When CuIr3La4 (Pmm2, orthorhombic) is calculated with OFR2 (remark: doubtful: it includes the strain energy of another functional's geometry), the formation energy from the elements is -0.65 eV atom⁻¹.
We ran GW (G0W0 from r2SCAN) on AgC6F5 (Cmcm) (+3.38% shear strain between [001] and [100]) and found that its theoretical bandgap is 5.00 eV.
We ran DFT (r2SCAN) on Zr27O49 (P3m1) (+0.8% biaxial strain in the (11-20) plane) and found that its atomic volume is 11.7 Å³ per atom.
When Bi3Sb2Se (Immm, orthorhombic) is calculated with optB88-vdW, the density of states N(E) averaged over approximately EF ± 0.2 eV is 0.662 states/eV per atom, the modulus of rigidity (Hill average) is 14.52 GPa, the E_VRH is 39.61 GPa, the Poisson's ratio from the Hill-averaged bulk and shear moduli is 0.364, the longitudinal acoustic velocity (polycrystalline average) is 2.910 km s⁻¹ and the S-wave velocity of the polycrystalline material is 1.344 km s⁻¹.
We ran DFT-PBEsol on OsLiSb2O6 (R3, rhombohedral) (fixed LiOsBi2O6 cell) and found that its density of states N(E) averaged over approximately EF ± 0.2 eV is 0.544 states/eV per atom.
We ran SevenNet-0 (machine-learned potential) on CaCu2Sn2 (I4/mmm) and found that its ΔE relative to C2/m is 55.44 meV/atom.
We ran hybrid DFT (HSE06) on Al2CoSO8 (Cmmm, orthorhombic) and found that its theoretical bandgap is 1.76 eV.
When Ga2CaSe2Te2 (Cccm, orthorhombic) is calculated with PET-OMAD-S (machine-learned potential), the atomic volume is 27.4 Å³ per atom.
When RuLaC2 (Cmcm, orthorhombic) (+4.5% [001]/[100] shear strain) is calculated with MACE-MPA-0 (machine-learned potential), the strain energy per atom is 8.756 meV/atom and the τ is 4.254 GPa.
When a freestanding sheet of PbSnSe2 (fixed SnHgSe2 cell) is calculated with HSE06@PBE, the theoretical bandgap is 0.85 eV.
We ran PET-OMat-S (machine-learned potential) on In4IrZr5 (P4/mmm, tetragonal) and found that its lowest zone-center optical phonon frequency (negative if imaginary) is 40.75 cm^-1.
We ran DFT-PBEsol on Ga6InP3As4 (R3m, rhombohedral) and found that its formation energy from the elements is -0.31 eV atom⁻¹.
We ran DFT-PBEsol on Cs2MnF5 (P4/mmm) (+1% biaxial strain in the (001) plane) (remark: not the ground state) and found that its theoretical bandgap is 0.17 eV.
We ran MACE-MPA-0 (machine-learned potential) on InGa3N2As2 (Pm, monoclinic) and found that its lowest zone-center optical phonon frequency (negative if imaginary) is 64.07 cm^-1.
We ran DFT (r2SCAN) on MgCd3Hf4Bi4 (Amm2) and found that its cell parameter a is 6.320 angstrom, its b-axis lattice constant is 6.321 angstrom, its cell length c is 14.82 angstrom, its calculated density is 10.72 g cm⁻³ and its ⟨dNN⟩ is 3.061 angstrom.
We ran HISS on InPt5Ge (P4/mmm, tetragonal) and found that its density of states N(E) averaged over approximately EF ± 0.2 eV is 0.314 states/eV per atom, its modulus of rigidity (Hill average) is 80.88 GPa, its E_VRH is 216.4 GPa, its c11 is 304.6 GPa, its c12 is 202.1 GPa and its c13 is 170.3 GPa.
When ZnSrO2 (R-3m, rhombohedral) (+1% (10-10) biaxial strain) is calculated with DFT-PBEsol, the atomic volume is 18.7 Å³ per atom. Measurements on unstrained ZnSrO2 (Pnma) find a volume of 13.90 Å³/atom (diffraction).
When Ru2CoSb (Fm-3m, cubic) is calculated with DFT (r2SCAN), the atomic volume is 14.4 Å³ per atom.
We ran hybrid DFT (HSE06) on GaAlCu2SSe3 (P1, triclinic) and found that its cell parameter a is 5.565 angstrom, its b-axis lattice constant is 5.582 angstrom, its cell length c is 6.718 angstrom, its calculated density is 4.821 g cm⁻³ and its ⟨dNN⟩ is 2.338 angstrom.
When ZrCuP2 (P4/nmm, tetragonal) (pressurized to 1.5 GPa) is calculated with r2SCAN+D3(BJ)-ATM, the density of states N(E) averaged over approximately EF ± 0.2 eV is 0.307 states/eV per atom.
We ran hybrid DFT (HSE06) on Ba4Ta2O9 (P63/m) (-2.4% uniaxial strain along [1-100]) and found that its atomic volume is 17.5 Å³ per atom. Experimentally, unstrained Ba4Ta2O9 (P63/m) has a volume of 17.83 Å³/atom (diffraction).
When Al2YLaO6 (Imm2, orthorhombic) (uniaxially strained by -1.6% along [100]) is calculated with DFT (r2SCAN), the theoretical bandgap is 4.68 eV.
We ran DFT-PBEsol on InSbS2 (C2/m) (on the lattice of InSbSe2) (remark: doubtful: the gap is so narrow that the bands may be crossed or inverted) and found that its theoretical minimum vertical band gap is 0.413 eV.
We ran PBEsol+DMFT on Ni2CoCuIn2 (P3m1) and found that its largest long-lived d-shell local moment in the paramagnetic state is 0.521 Bohr magnetons, its maximum instantaneous local moment of a d shell is 1.450 Bohr magnetons and its m*/m_band is 1.658.
When chalcopyrite InAgTe2 (pressurized to 2 GPa) is calculated with DFT-PBEsol, the atomic volume is 31.7 Å³ per atom. Experimentally, InAgTe2 (I-42d) at ambient pressure has a volume of 33.02 Å³/atom (diffraction).
When FeAcSrO4 (I4mm, tetragonal) (parallel spin alignment) is calculated with rev-vdW-DF2, the net spin moment is 0.50 μ_B/atom.
When TaHfSi4C6 (Cm, monoclinic) is calculated with SG4, the atomic volume is 11.6 Å³ per atom.
When Ag5Ca4Sr (P4/mmm, tetragonal) (+0.5% (001) biaxial strain) is calculated with DFT (r2SCAN), the cell parameter a is 3.770 angstrom, the cell length c is 18.39 angstrom, the calculated density is 5.002 g cm⁻³, the ⟨dNN⟩ is 3.211 angstrom, the min. Sr–1NN distance is 3.394 angstrom and the longest Sr–neighbour distance in the first coordination sphere is 3.805 angstrom.
When NaSb (P21/c, monoclinic) is calculated with revTPSS (remark: doubtful: it includes the strain energy of another functional's geometry), the formation energy from the elements is -0.37 eV atom⁻¹. When it is measured, the formation enthalpy is -15.8 kcal/mol, or -0.343 eV/atom (monoclinic, 298 K).
When Mo3Te4 (R-3) is calculated with MS1, the formation energy from the elements is -0.25 eV atom⁻¹.
When BiAg3O4 (P1, triclinic) is calculated with HISS+SOC (remark: doubtful: it includes the strain energy of another functional's geometry), the energy relative to the I-42m ordering is 71.43 meV/atom.
When Cu3AsCl3 (Pm, monoclinic) is calculated with DFT (r2SCAN), the compression modulus is 33 GPa.